orthorhombic ordered Ga$_{0.4}$Al$_{0.6}$N in #44 by DFT (PBEsol) => K$_{0}$ 197 GPa
rhombohedral Al$_{4}$Ti$_{2}$C$_{5}$ in #166, neutral carbon vacancy (next to 3 Al and 3 Ti), 33-atom cell, chemical potentials of the pure elements by DFT (PBEsol) => defect formation enthalpy ΔH$_{f}$ 0.40 eV
tetragonal Y$_{5}$IrZn$_{4}$ in #123, neutral iridium antisite on the zinc site (14-fold site), cell size N$_{atoms}$ = 40 by DFT (PBEsol) => density of states N(E) averaged over approximately E$_{F}$ ± 0.4 eV 0.712 states/eV per atom
monoclinic CaAuInGa(100) surface in #12, film 10.4 angstroms in thickness by DFT (r2SCAN) (remark: doubtful: it includes the strain energy of another functional's geometry) => surface energy σ 0.77 J/m²
tetragonal Y$_{8}$Al in #139 by PET-OMAD-S (machine-learned potential) => volume per atom 28.9 Å³ per atom
rhombohedral ordered In$_{0.4}$Al$_{0.6}$P$_{0.6}$Sb$_{0.4}$(11$\bar{2}$0) surface in #160, film 6.2 angstroms in thickness by HLE16 => calculated bandgap energy 0.91 eV
trigonal La$_{3}$Pd$_{2}$CuAl$_{3}$ in #157, zirconium on the lanthanum site, substitution level 1/9 by DFT (PBEsol) => energy of substitution 0.49 eV
LaRuZn, (10$\bar{1}$0)-oriented film, around 12 Å in thickness, indices relative to the ordered structure's axes, outermost La exchanged for Nd by DFT (PBEsol) => WF 3.10 eV
tetragonal FeRh$_{6}$Pt in #123, osmium on the iron site, substitution level 1/4 by MACE-MPA-0 (machine-learned potential) => energy of substitution 0.11 eV
trigonal Ge$_{4}$Si$_{5}$C$_{3}$ in #156 by GFN1-xTB (tight binding) => density of states N(E) averaged over approximately E$_{F}$ ± 0.4 eV 0.139 states/eV per atom
monoclinic In$_{2}$Ga$_{4}$Te$_{3}$SSe$_{2}$ in #8 by rev-vdW-DF2 => volume per atom 29.3 Å³ per atom
Ga8Sn in I4/mmm, (110) surface, 12.3 Å film by DFT (LDA) => WF 4.37 eV
CaYS2 in R-3m, Pb substituting for Ca, 1 in 7 by hybrid DFT (HSE06) => density of states N(E) averaged over approximately E$_{F}$ ± 0.4 eV 0.316 states/eV per atom
tetragonal Nb$_{8}$Mn(100) surface in #139, film 19.3 angstroms in thickness by DFT (r2SCAN) => density of states N(E) averaged over approximately E$_{F}$ ± 0.2 eV 1.037 states/eV per atom
cubic PdBiAs(001) surface in #198, film 12.7 angstroms in thickness by hybrid DFT (HSE06) (remark: doubtful: it includes the strain energy of another functional's geometry) => surface energy σ 0.51 J/m²
cubic CrIr$_{3}$ in #221, nickel on the iridium site, doped with 8.33% nickel by OFR2 => density of states N(E) averaged over approximately E$_{F}$ ± 0.4 eV 0.767 states/eV per atom, spin polarisation in the vicinity of the Fermi level 38.67 %, net μ$_{spin}$ per cell 5.366 μB, largest on-site spin moment 1.937 μB
tetragonal TiCo$_{2}$Ni$_{3}$Al$_{4}$ in #99, lead on the aluminum site (site 3 of 4), substitution level 1/16 by TM (remark: doubtful: it includes the strain energy of another functional's geometry) => energy of substitution 2.87 eV
tetragonal Fe$_{7}$Ir in #123 by DFT (PBEsol) => unit-cell parameter a 4.029 Å, length of lattice vector c 5.705 Å
monoclinic ordered Mn$_{4}$OsSi$_{0.5}$Ge$_{0.5}$ in #12 by DFT (PBEsol) (remark: doubtful: it relaxed to a cell whose proportions differ from the given one's by over 8%) => volume per atom 11.7 Å³ per atom
orthorhombic NbMoS$_{2}$Se$_{2}$ in #25, neutral hydrogen interstitial defect, cell size N$_{atoms}$ = 24 by GFN1-xTB (tight binding) => density of states N(E) averaged over approximately E$_{F}$ ± 0.4 eV 0.686 states/eV per atom
HfRh6Al5 in Cmmm, (010) surface, 12.6 Å film by hybrid DFT (HSE06) => WF 4.94 eV
Y3Cu2In3 in P-62m, (10-10) surface, 6.5 Å film by DFT (PBEsol) => surface energy σ 1.47 J/m²
orthorhombic YHf$_{2}$N$_{3}$ in #71, neutral nitrogen vacancy (site 1 of 2), 30-atom cell, chemical potentials of the pure elements by DFT (PBEsol) => defect formation enthalpy ΔH$_{f}$ 3.61 eV
B8 barium oxide(11$\bar{2}$0) surface, film 15.0 angstroms in thickness by DFT (r2SCAN) => E$_{vac}$ − E$_{CBM}$ 0.60 eV; vs expt.: BaO (Fm-3m): electron affinity 0.57 eV
tetragonal Ca$_{6}$NbO$_{8}$ in #139, neutral carbon interstitial defect, 30-atom cell, chemical potentials of the pure elements by DFT (r2SCAN) => defect formation enthalpy ΔH$_{f}$ 1.04 eV
Cr2CoGe in F-43m, (110) surface, 4.0 Å film by MACE-MPA-0 (machine-learned potential) => surface energy σ 1.69 J/m²
monoclinic Cu$_{2}$SiS$_{3}$ in #9, gallium on the silicon site, substitution level 1/6 by DFT (r2SCAN) => energy of substitution -0.25 eV
hexagonal IrAl$_{3}$(0001) surface in #194, film 7.7 angstroms in thickness by r2SCAN+rVV10 => WF 3.59 eV
tetragonal TaRu$_{3}$Ge$_{2}$(101) surface in #123, film 11.4 angstroms in thickness by OFR2 => calculated bandgap energy 0.00 eV
monoclinic Ga$_{2}$AlN$_{3}$ in #6 by hybrid DFT (HSE06) => calculated width of the largest electronic gap close to E$_{F}$ 3.696 eV, calculated occupied-unoccupied gap 3.696 eV; vs expt.: Ga2AlN3 (alloy, P63mc): band gap 4.09 eV (film, photoluminescence peak)
Hf2NbTe6 in C2/m by HSE06+D3(BJ) => volume per atom 27.2 Å³ per atom
orthorhombic ZrPd$_{2}$Si$_{2}$(010) surface in #36, film 5.6 angstroms in thickness by HSE12s (remark: doubtful: it includes the strain energy of another functional's geometry) => surface energy σ 1.91 J/m²